DFT results

## Li3MgCd4 (P-4m2)
PET-OMAD-S (machine-learned potential) results
elastic tensor component C44: 44.94 GPa
Poisson's ratio (Hill): 0.299
longitudinal acoustic velocity (polycrystalline average): 3.620 km/s
transverse sound velocity vt of the polycrystalline aggregate: 1.938 km/s
ΘD (elastic): 244.1 K

## Cd3NbAu4 (P4/mmm)
HISS results
atomic volume: 18.3 A^3/atom

## c-S₂Ti, -2% biaxial strain in the (110) plane
r2SCAN-L results
atomic volume: 18.9 A^3/atom
measured: unstrained S2Ti (C2/m): volume 39.12 Å³/atom (diffraction)

## YPd2Al (P63/mmc), +1% biaxial strain in the (0001) plane
vdW-DF2 results
density of states within about 0.2 eV of the Fermi energy: 0.541 states/eV per atom